Calculated properties

When LuS4Ta (C2/c) is calculated with HSE12+SOC, the volume is 21.0 Å³/atom. When Au2BaO4 (I41/a) (uniaxially strained by -1.2% along [001]) is calculated with GGA-PBEsol, the volume is 15.0 Å³/atom. As measured, unstrained Au2BaO4 (I41/a) has a volume of 15.14 Å³/atom (diffraction). When AlN2Ta4Zn (P-6m2) is calculated with r²SCAN, the calculated band gap is 0.00 eV. When FeNb5 (Cmmm) is calculated with HISS, the calculated band gap is 0.00 eV. We ran r²SCAN on As7Ga5In2 (I-4m2) and found that its density is 5.379 g/cm³, its mean distance to the nearest neighbour is 2.489 Å, its lattice constant a is 4.091 Å, its lattice constant c is 40.68 Å and its mean distance from the As site to its 4 nearest neighbours is 2.510 Å. We ran r²SCAN on HfZr2PbO8 (I-42m) and found that its calculated smallest direct gap is 2.677 eV. When Al2O3 (C2/m) is calculated with GGA-PBEsol (remark: without LO-TO splitting), the highest zone-center phonon frequency is 854 cm-1. In experiments on Al2O3 (corundum, R-3c), the highest zone-centre phonon is 751 cm⁻¹ (ceramic, Raman backscattering). When CuNiTe (F-43m) ((001) biaxial strain, ε = -1%) is calculated with LDA (remark: without LO-TO splitting), the highest zone-center phonon frequency is 232 cm-1. We ran MS2 on La2Se3 (R-3c) and found that its calculated smallest direct gap is 2.641 eV. In experiments on La2Se3 (I-43d), the band gap is 2.3 eV. We ran WC on AgGaGeSe4 (I-4) (uniaxially strained by +2.4% along [100]) and found that its calculated smallest direct gap is 0.966 eV. Measurements on unstrained Ag0.5Ga0.5Ge0.5Se2 (alloy, I-42d) find a band gap of 1.85 eV (optical absorption). When Ac2AlInTe4 (Pm) is calculated with LDA, the formation energy is -1.06 eV/atom. When As3Ga2Na6P (Cm) is calculated with PET-OMat-S (machine-learned potential), the shear modulus (Hill average) is 10.36 GPa, the Young's modulus (Hill average) is 27.05 GPa, the Poisson's ratio (Hill average) is 0.305, the longitudinal speed of sound in a polycrystal is 3.530 km/s, the transverse speed of sound in a polycrystal is 1.868 km/s and the elastic Debye temperature is 213.0 K. When SrLa2Ga3 (P4/mmm) is calculated with HSE, the volume is 27.8 Å³/atom. When BiCaClS2 (C2/m) is calculated with r²SCAN, the static dielectric constant is 18.7. When Co4NiSc5 (P4/mmm) (under uniaxial strain of +2.4% in the [100] direction, other dimensions fixed) is calculated with HSE, the uniaxial stress, positive in tension is 3.738 GPa. We ran GGA-PBEsol on Ag2LaP2Sr (P-3m1) and found that its volume is 22.1 Å³/atom.